When MoMnNi2 (space group I4/mmm) is calculated with r2SCAN, the normalized volume derivative of the magnetic moment, (V/M)(dM/dV) is 1.62 and the bulk modulus is 190 GPa. We ran r²SCAN+U on KNpVCl$_6$ (space group P$\bar{3}$1c) and found that its heat of formation is -2.1 eV atom⁻¹. We ran r2SCAN on Ti$_2$CuN (space group Cmcm) and found that its calculated band gap is 0.0 eV. When TlPbBr$_3$ (space group R3c) is calculated with r²SCAN+rVV10, the electron band mass is 1.00 m_0. When MoO$_2$(TeO$_3$) (space group P2$_1$/c) is calculated with r²SCAN+rVV10 shifted to the HSE06 gap, the zero-frequency electronic refractive index is 2.27, the ε$_{inf}$ is 5.17, the n(589 nm) is 2.37, the zero-frequency electronic birefringence Δn(0) is 0.287, the Δn(589 nm) is 0.336 and the Abbe coefficient is 19. We ran r2SCAN on VCr (space group Pm$\bar{3}$m) and found that its site-averaged V spin moment (incl. induced contributions) is 1.13 Bohr magnetons and its site-averaged Cr spin moment (incl. induced contributions) is 1.83 Bohr magnetons. When Y3ZnAl2 (space group P-3m1) is calculated with r2SCAN, the interband imaginary permittivity ε″ at 0.5 eV is 11, the interband imaginary permittivity ε″ at 0.75 eV is 4.6, the interband imaginary permittivity ε″ at 1 eV is 8.6, the interband imaginary permittivity ε″ at 1.25 eV is 27, the interband imaginary permittivity ε″ at 1.5 eV is 34 and the interband imaginary permittivity ε″ at 2 eV is 27. When CeRh (space group Cmcm) is calculated with r2SCAN, the L* value is 78, the a* is 0.00, the CIELAB b* is -4 and the colour coordinate C* (CIELAB) is 4. We ran r2SCAN on LaYRh$_2$Ga$_2$ (space group P$\bar{3}$m1) and found that its bulk modulus K is 98 GPa. When norsethite BaMg(CO$_3$)$_2$ (space group R$\bar{3}$c) is calculated with r2SCAN, the ratio of bulk to shear moduli (K/G) is 2.62, the v$_l$ is 5.45 km s⁻¹, the transverse sound velocity is 2.74 km s⁻¹, the Debye-averaged speed of sound is 3.08 km s⁻¹, the Debye temperature θ$_D$ is 398 K and the minimum lattice thermal conductivity is 1.1 W m⁻¹ K⁻¹. We ran r2SCAN on Rb$_3$TcH$_8$ (space group I$\bar{4}$2m) and found that its electron band mass is 1.70 m_0. When La$_3$Ge$_6$N$_{11}$ (space group P4bm) is calculated with r2SCAN, the mean Bader charge on lanthanum atoms is 2.03 e, the mean Bader charge on germanium atoms is 2.09 e and the mean Bader charge on nitrogen atoms is -1.69 e. When NiRuAs$_4$ (space group P2/m) is calculated with r2SCAN, the m(Ru) is 0.30 Bohr magnetons. We ran r2SCAN on Y$_2$In$_3$Si$_2$ (space group C2/m) and found that its calculated band gap is 0.0 eV. When Ta$_2$Nb$_5$Co$_6$ (space group R$\bar{3}$m) is calculated with r2SCAN, the magnetic moment is 0.0 μB per atom. When (NH$_4$)$_2$CO$_3$·H$_2$O (space group Pnma) is calculated with r²SCAN+rVV10, the hole effective mass along [010] is 11 m_0 and the hole eff. mass (c direction) is 28 m_0. We ran r2SCAN on Tl$_2$AmP$_4$O$_{12}$ (space group I$\bar{4}$) and found that its absolute value of the spin moment μ$_S$ at the Am site (SOC included) is 6.07 Bohr magnetons and its total m$_s$ (with SOC) is 6.78 μB per formula unit. We ran r2SCAN on LaRh$_2$P (space group Cmcm) and found that its L* value is 74, its a* is 2, its CIELAB b* is -1 and its colour coordinate C* (CIELAB) is 2. In experiments on MoSeS (P3m1), the band gap is 1.96 eV (film, 1 layer, 13 K, scanning tunnelling spectroscopy). When MoSeS (space group P$\bar{6}$m2) is calculated with HSE06, the calculated band gap is 1.0 eV. When BaCa$_2$SnI$_8$ (space group P2/m) is calculated with r²SCAN+rVV10, the centroid of the occupied I 5p PDOS (E$_{VBM}$ = 0) is -1.72 eV. When Cu$_3$Ag$_5$ (space group P4mm) is calculated with r2SCAN, the mean Bader charge on copper atoms is 0.07 e and the mean Bader charge on silver atoms is -0.04 e. We ran r2SCAN on PtZnAl (space group Cmcm) and found that its electronic density of states at the Fermi level N(E$_F$) is 0.28 per eV per atom. We ran r²SCAN+rVV10 shifted to the HSE06 gap on Rb$_2$Tl$_2$SnCl$_6$ (space group C2/m) and found that its zero-frequency electronic refractive index is 1.88, its ε$_{inf}$ is 3.54, its n(589 nm) is 1.95, its zero-frequency electronic birefringence Δn(0) is 0.047, its Δn(589 nm) is 0.071 and its Abbe coefficient is 16. We ran r2SCAN on PtCu4 (space group I4/m) and found that its L* value is 82, its a* is 0.00, its CIELAB b* is 5 and its colour coordinate C* (CIELAB) is 5.